DFT results

CrCs₂Cl₆ (Fm3̄m, #225) was studied in r²SCAN+rVV10, where its average volume per atom equals 28.6 Å^3/atom.
Ga₂Tc₂LaB (P4/mmm, #123) was studied in DFT (PBEsol), where its average volume per atom equals 16.6 Å^3/atom.
RuPdP6 (C2/m) was studied in r2SCAN meta-GGA, where its average volume per atom equals 16.5 Å^3/atom.
ThSbTe (Immm) was studied in rev-vdW-DF2, where its average volume per atom equals 32.3 Å^3/atom.
SnCaCs₂O₄ (Pnma, #62) was studied in r2SCAN meta-GGA, where its average volume per atom equals 21.8 Å^3/atom.
Li₄OBr₂ (P6̄, #174) was studied in r²SCAN+rVV10, where its average volume per atom equals 17.5 Å^3/atom.
ThCdAsN (P4/nmm) was studied in HSE06 hybrid DFT, where its average volume per atom equals 20.4 Å^3/atom.
Within r²SCAN+rVV10, GeIr₂Se₃ (R3̄, #148) (no spin) is found to have an average volume per atom of 17.9 Å^3/atom.
Within r2SCAN meta-GGA, CaCO₃ (P2₁, #4) is found to have an average volume per atom of 11.9 Å^3/atom. In experiments on CaCO3 (R-3c), the volume is 12.27 Å³/atom (diffraction).
Within r2SCAN meta-GGA, VRbNF₃ (P4mm, #99) is found to have an average volume per atom of 16.4 Å^3/atom.
Zn₂LiNaSb₂ (P4̄m2, #115) was studied in r²SCAN+rVV10, where its average volume per atom equals 21.4 Å^3/atom.
Within r2SCAN meta-GGA, LiSi₂P₃ (Cc, #9) is found to have an average volume per atom of 18.9 Å^3/atom.
PdThAs₂ (P4/nmm, #129) was studied in r2SCAN meta-GGA, where its average volume per atom equals 20.8 Å^3/atom.
Within r2SCAN meta-GGA, SnRuLa (Pnma, #62) is found to have an average volume per atom of 23.3 Å^3/atom.
Sm2ThAlC (P42/mmc) was studied in r2SCAN meta-GGA, where its average volume per atom equals 25.4 Å^3/atom.
Hg₂GeTe₄ (I4̄, #82) was studied in r2SCAN meta-GGA, where its average volume per atom equals 33.6 Å^3/atom.
Within r2SCAN meta-GGA, SnPbK₂O₃ (R3m, #160) is found to have an average volume per atom of 22.0 Å^3/atom.
Within r²SCAN+rVV10, RbBr₃ (P4/mmm, #123) is found to have an average volume per atom of 46.7 Å^3/atom.
Tl₄TbNa₃ (R32, #155) was studied in r2SCAN meta-GGA, where its average volume per atom equals 26.2 Å^3/atom.
Within r2SCAN meta-GGA, Pt₅MgAs (P4/mmm, #123) is found to have an average volume per atom of 15.9 Å^3/atom.
ZnSrSi₂ (Cmcm, #63) was studied in r²SCAN+rVV10, where its average volume per atom equals 20.2 Å^3/atom.
Cu₂Te₃ (P3̄m1, #164) was studied in r²SCAN+rVV10, where its average volume per atom equals 23.3 Å^3/atom.
Within r²SCAN+rVV10, Ga₂FeCuTe₄ (P3m1, #156) is found to have an average volume per atom of 27.8 Å^3/atom.
Within DFT (PBEsol), KCa4(BO3)3 (Ama2) is found to have an average volume per atom of 11.5 Å^3/atom. Measurements on it find a volume of 11.74 Å³/atom (295 K, diffraction).
Within HSE06 hybrid DFT, Hg₂BiPbF₇ (Cmcm, #63) is found to have an average volume per atom of 20.4 Å^3/atom.
Within r²SCAN+rVV10, Pb₃Sb₂Te₂S₄ (R3̄m, #166) is found to have an average volume per atom of 27.9 Å^3/atom.
CsGeI₃ (R3m, #160) was studied in vdW-DF-cx, where its average volume per atom equals 41.2 Å^3/atom. In experiments on it, the volume is 42.79 Å³/atom (293 K, diffraction).
Within r²SCAN+rVV10, Na2SbAsSe4 (C2) is found to have an average volume per atom of 25.7 Å^3/atom.
Within r²SCAN+rVV10, Sn₂LiSe₃ (C2/c, #15) is found to have an average volume per atom of 23.8 Å^3/atom.
Within r²SCAN+rVV10, TlBa₂NaPo₄ (I4̄2m, #121) is found to have an average volume per atom of 36.9 Å^3/atom.
Within optB86b-vdW, IrHg₃F₆ (P3̄1m, #162) is found to have an average volume per atom of 16.3 Å^3/atom.
Within r²SCAN+rVV10, CdMoTi₂ (Fm3̄m, #225) is found to have an average volume per atom of 16.7 Å^3/atom.